Q: What does r2SCAN+rVV10 give for the (100) GeAsTe surface (C2/m)?
A: The workfunction is 4.20 eV.

Q: What does DFT-r2SCAN give for the (012) surface of Y4AsS2 (Cmcm)?
A: The workfunction is 3.55 eV.

Q: What does r2SCAN+rVV10 give for the (105) surface of Ni7InAs2 (I4/mmm) (no spin)?
A: The workfunction is 4.72 eV.

Task: estimate the DFT-r2SCAN result for the (20-21) surface of Sc3CuAl3Si2 (P-62m).
Answer: workfunction 4.16 eV

Q: What does DFT-r2SCAN give for the (201) ZrTi3N4 surface (Cmmm)?
A: The workfunction is 2.51 eV.

Task: estimate the DFT-r2SCAN result for the (230) Y11Ag4In9 surface (Cmmm).
Answer: workfunction 3.78 eV

Q: What does DFT-r2SCAN give for the (11-20) surface of Mg2CoZn3 (R-3m)?
A: The workfunction is 4.11 eV.

Q: What does DFT-r2SCAN give for the (130) SrCu5P3 surface (Cmcm)?
A: The workfunction is 4.16 eV.

Q: What does DFT-r2SCAN give for the (10-10) surface of Ni2In3 (P-3m1) (no spin)?
A: The workfunction is 4.35 eV.

Q: What does DFT-r2SCAN give for the (51-2) BaAu2Cd3 surface (C2/m)?
A: The workfunction is 3.52 eV.

Q: What does DFT-r2SCAN give for the (110) Sc2AlSi surface (Amm2)?
A: The workfunction is 4.13 eV.

Task: estimate the r2SCAN+rVV10 result for the (0001) surface of BiSb2Te4 (R-3m).
Answer: workfunction 4.38 eV

Task: estimate the DFT-r2SCAN result for the (10-12) Fe2Co3Ga surface (P-3m1).
Answer: workfunction 4.79 eV

Q: What does DFT-r2SCAN give for the (201) LaCoNi4 surface (Cmmm)?
A: The workfunction is 3.60 eV.

Task: estimate the DFT-r2SCAN result for the (112) Li2Sm2Si3 surface (Cmcm).
Answer: workfunction 3.68 eV

Q: What does DFT-r2SCAN give for the (151) YSi2 surface (Cmmm)?
A: The workfunction is 3.86 eV.
Measurements on YSi2 (phase not stated) find a work function of 3 eV.

Q: What does DFT-r2SCAN give for the (341) TaMo4 surface (I4/m)?
A: The workfunction is 3.98 eV.

Q: What does DFT-r2SCAN give for the (10-10) YNbN2 surface (P63/mmc)?
A: The workfunction is 2.86 eV.

Task: estimate the DFT-r2SCAN result for the (10-11) hcp Zr surface.
Answer: workfunction 3.80 eV
Experimentally, Zr (P63/mmc) has a work function of 4.05 eV (photoelectric measurement).

Task: estimate the DFT-r2SCAN result for the (110) surface of Pr2Ir3Al9 (Cmcm).
Answer: workfunction 4.29 eV

Task: estimate the DFT-r2SCAN result for the (10-10) Au2Cd3 surface (P-3m1).
Answer: workfunction 4.03 eV

Q: What does DFT-r2SCAN give for the (111) Yb2ZnSe4 surface (Fd-3m)?
A: The workfunction is 4.71 eV.

Task: estimate the DFT-r2SCAN result for the (10-11) Hf3O surface (R-3c).
Answer: workfunction 3.23 eV

Task: estimate the r2SCAN+rVV10 result for the (21-30) surface of La3ZrSb5 (P63/mcm).
Answer: workfunction 3.50 eV